Calculated properties

Q: What does optPBE-vdW give for the Hf-Cu-Sn compound HfCuSn (P4/nmm)?
A: The DOS within ~0.2 eV of E<sub>F</sub> is 0.400 states/eV per atom.

Task: estimate the DFT-r2SCAN result for the La-Ti-Co-Ir compound La<sub>2</sub>Ti<sub>4</sub>CoIr<sub>3</sub> (Amm2).
Answer: atomic volume 19.4 A^3/atom

Q: What does LAK give for the Ni-Ag-Al compound Ni<sub>2</sub>AgAl (Fmmm)?
A: The DOS within ~0.4 eV of E<sub>F</sub> is 0.411 states/eV per atom.

Q: What does r2SCAN0 give for ordered Ba<sub>0.25</sub>Sr<sub>0.75</sub>S (Cmmm)?
A: The calculated lowest direct bandgap is 4.252 eV.

Task: estimate the r2SCAN+D3(BJ)-ATM result for indium tantalum oxide (InTaO<sub>4</sub>) (Cmmm) (sheared by +4.5% between the [010] and [100] axes) (remark: without LO-TO splitting).
Answer: highest optical phonon frequency at Γ 815 cm⁻¹
Measurements on unstrained InTaO4 (P2/c) find a highest zone-centre phonon of 829 cm⁻¹ (powder, Raman scattering).

Task: estimate the DFT-PBEsol result for Cd<sub>3</sub>S<sub>2</sub>Se (Immm).
Answer: atomic volume 20.5 A^3/atom

Q: What does LMBJ give for BeGa<sub>2</sub>SiN<sub>4</sub> (I-42m) (cell parameters taken from BeAl<sub>2</sub>SiN<sub>4</sub>)?
A: The calculated bandgap energy is 4.85 eV.

Q: What does DFT-PBEsol give for copper nickel hydride (CuNiH<sub>3</sub>) (Pm-3m)?
A: The DOS within ~0.2 eV of E<sub>F</sub> is 0.148 states/eV per atom.

Task: estimate the vdW-DF result for barium strontium magnesium oxide (BaSr<sub>2</sub>MgO) (P4/mmm).
Answer: formation energy -1.27 eV atom⁻¹

Task: estimate the DFT-r2SCAN result for Pb2SnSTeSe (C2).
Answer: atomic volume 29.9 A^3/atom

Q: What does optPBE-vdW give for Ba<sub>2</sub>SrNAs (P4/mmm)?
A: The formation energy is -0.90 eV atom⁻¹.

Q: What does HSE06+D3(BJ) give for Hg4Br3Cl3I2 (Fmm2)?
A: The conduction-band effective mass is 0.26 mₑ.

Task: estimate the MACE-MPA-0 (machine-learned potential) result for rubidium sodium sulfide (RbNaS) (P-6m2).
Answer: bulk elastic modulus 20 GPa

Task: estimate the PET-OMat-S (machine-learned potential) result for ordered Mg<sub>0.5</sub>Zn<sub>0.5</sub>S<sub>0.875</sub>Se<sub>0.125</sub> (P3m1).
Answer: bulk elastic modulus 59 GPa

Q: What does DFT-r2SCAN give for CsRbHOCl (P1) (+1.5% biaxial strain parallel to (001), zero out-of-plane strain)?
A: The minimum optical phonon frequency ω<sub>min</sub> at the Γ point (imaginary modes negative) is 31.28 cm⁻¹.

Q: What does DFT-PBEsol give for the Pt-Pd-Cu compound PtPd<sub>2</sub>Cu (Cmmm)?
A: The DOS within ~0.2 eV of E<sub>F</sub> is 0.995 states/eV per atom, the average band velocity magnitude at E<sub>F</sub> is 3.803 10⁵ m/s, the Hill shear modulus is 80.08 GPa, the modulus of elasticity (Hill average) is 214.1 GPa, the isotropically averaged Drude plasma energy is 6.808 eV and the mean ρ<sub>0</sub> × λ over crystal directions is 5.985 10⁻¹⁶ Ω m².